Calculated properties

NbSeS in Cm, No. 8 by rVV10 → calculated band gap 0.00 eV
NbSn$_2$ in Fddd, No. 70 by optB88-vdW → calculated band gap 0.00 eV; vs expt.: band gap = 0 eV (a metal, no gap)